Calculated properties

Crystal  Space group  System  Method  Remark  Result  lab value
Pt8NiAu  P4/m  -  HISS  doubtful  highest zone-centre vibration of the computed cell 195.4 cm⁻¹  -
Al4BP5  R3m  -  HSE  -  calculated band gap 1.96 eV  -
ordered NiSn1.25Ge0.75  P-43m  +2.4% [001] uniaxial strain  r²SCAN  doubtful  density of states within about 0.4 eV of the Fermi level 0.350 states/eV per atom  -
ScYO4  Cm  -  GGA-PBEsol  without LO-TO splitting  top optical phonon 903 cm-1  -
K2AlH5  P4/mmm  -  GGA-PBEsol  -  lowest optical phonon at the zone centre (negative if imaginary) 103.2 cm⁻¹; mean electronic relative permittivity 3.080; long-wavelength refractive index (mean over directions) 1.755; birefringence (extraordinary less ordinary index) 0.122  -
Ag2Al2SeS3  C2  -  GGA-PBEsol  -  volume 21.5 Å³/atom  -
Zn2Sn2S3Se  R3m  -  r²SCAN  doubtful: it relaxed to a cell whose proportions differ from the given one's by over 8%  elastic constant C13 4.22 GPa; elastic constant C33 9.91 GPa; elastic constant C44 3.31 GPa; Poisson's ratio (Hill average) 0.285  -
B19 WIr  -  -  r²SCAN  -  longest distance from W to its first shell of neighbours 2.801 Å  -
TiPtAu  P4/nmm  -  r²SCAN  -  energy of formation -0.79 eV/atom  -
GaAl3AsBi3  P3m1  lattice fixed to that of GaAl3AsSb3  r²SCAN  -  mean distance to the nearest neighbour 2.585 Å; mean distance from the Bi site to its 4 nearest neighbours 2.660 Å  -
Tl2NaRhF6  Fm-3m  -  DFT-LDA  -  volume 14.2 Å³/atom  volume 15.49 Å³/atom (diffraction)
CaLa2Te3  P-3m1  -  HSE  -  energy of formation -1.82 eV/atom  -